When Li3PTeSe3 (Cm) (+1.5% biaxial strain in the (100) plane) is calculated with r²SCAN, the longest center-to-vertex distance in the Te coordination polyhedron is 2.972 angstrom and the relative change in the (100) interplanar spacing is -0.962 %.

When C (Fd$\bar{3}$m) (-0.5% [110] uniaxial strain) is calculated with DD-RSH-CAM, the calculated band gap is 5.61 eV. Experiment gives unstrained C (diamond, Fd-3m) a band gap of 5.47 eV.

When CrB$_4$ (Pnnm) is calculated with PBEsol+SOC, the calculated band gap is 0.00 eV.

We ran r²SCAN on VAl$_3$Fe$_6$Si$_2$ (Cmmm) (+1.6% [001] uniaxial strain) (remark: without LO-TO splitting) and found that its highest-frequency Γ mode without LO–TO splitting is 399 cm-1.

We ran r²SCAN on GaFe$_5$ (Cmmm) (-1.6% isotropic strain within the (001) plane) (remark: without LO-TO splitting) and found that its highest-frequency Γ mode without LO–TO splitting is 310 cm-1.

We ran HSE on PbNb2O6 (C2/m) (+3% biaxial strain in the (001) plane, other dimensions held) and found that its calculated band gap is 4.04 eV.

We ran r2SCAN+rVV10 on HgCN$_2$ (P2$_1$/c) and found that its E$_f$ is 0.40 eV/atom. In experiments on HgCN2 (phase not stated), the formation enthalpy is 276 kJ/mol (298 K).

When Pb$_2$In$_2$KCs (P4mm) is calculated with SevenNet-0 (machine-learned potential), the E$_f$ is -0.23 eV/atom.

When InBr$_2$Cl (C2) is calculated with r2SCAN+D4, the cell volume per atom is 30.2 A^3/atom.

We ran GGA-PBEsol on MoWTaNb (Pmmm) and found that its bulk modulus B$_0$ is 248 GPa.

We ran r²SCAN on BiAlPAs (Cc) and found that its Debye temperature Θ$_D$ from the average sound velocity is 231.6 K.

We ran MN15-L on AlGa$_3$N$_2$As$_2$ (P3m1) and found that its N(E) within ~0.2 eV of E$_F$ is 0.095 states/eV per atom.

When hexagonal InNi$_3$ is calculated with r2SCAN+rVV10, the magnetic moment is 0.21 Bohr magnetons per atom.

When Ru$_3$Sb$_2$ (P$\bar{3}$m1) is calculated with r²SCAN, the N(E) within ~0.2 eV of E$_F$ is 0.697 states/eV per atom.

When Al$_2$In$_3$AsSb$_4$ (R3m) (-1.5% (0001) biaxial strain, out-of-plane dimension fixed) is calculated with LDA, the calculated band gap is 0.00 eV.

We ran LAK on GaCdPt$_2$ (P4/mmm) and found that its cell volume per atom is 16.8 A^3/atom.